Computed values

According to DFT (LDA), CoIr2Zr (space group P4/mmm) (-3.6% biaxial strain in the (100) plane, other dimensions held) (remark: doubtful: the average over energy may be far from the value at the Fermi level itself, and can even change the other way) has a N(E) within ~0.2 eV of E_F of 0.839 states/eV per atom.
According to DFT (r2SCAN), AgWSr2O6 (space group C2/m) (+1.2% uniaxial strain along [001]) has a N(E) within ~0.2 eV of E_F of 0.298 states/eV per atom, an energy relative to the unstrained structure of 0.728 meV atom⁻¹ and a uniaxial stress σ (positive in tension) of 1.447 GPa.
At the WC level, NpP (space group Fm-3m) shows a N(E) within ~0.2 eV of E_F of 3.228 states/eV per atom, an avg. Fermi velocity v_F of 0.944 10⁵ m/s, an electron spin polarization in an energy window around E_F of 87.00 % and a maximum local spin moment of 3.218 Bohr magnetons. Experiment gives it an ordered moment of 2.2 μB (for Np).
At the vdW-DF level, bcc elemental chromium (+0.5% biaxial strain in the (001) plane) shows a N(E) within ~0.2 eV of E_F of 0.697 states/eV per atom and an avg. Fermi velocity v_F of 5.383 10⁵ m/s.
At the MS0 level, Ni4PtHf (space group F-43m) shows a N(E) within ~0.2 eV of E_F of 0.819 states/eV per atom.
According to DFT (LDA), VHfS4 (space group C2/m) (on the lattice of HfSnS4) has a N(E) within ~0.2 eV of E_F of 0.748 states/eV per atom, an electron spin polarization in an energy window around E_F of 93.59 % and a maximum local spin moment of 1.077 Bohr magnetons.
According to SOGGA, Al6CuNi3 (space group P3m1) (+1.5% shear strain between [1-100] and [0001]) has a N(E) within ~0.2 eV of E_F of 0.236 states/eV per atom, an energy relative to the unstrained structure of 0.893 meV atom⁻¹ and a σ_shear of 1.391 GPa.
At the optPBE-vdW level, V2PdSe6 (space group C2/m) shows a N(E) within ~0.2 eV of E_F of 0.687 states/eV per atom.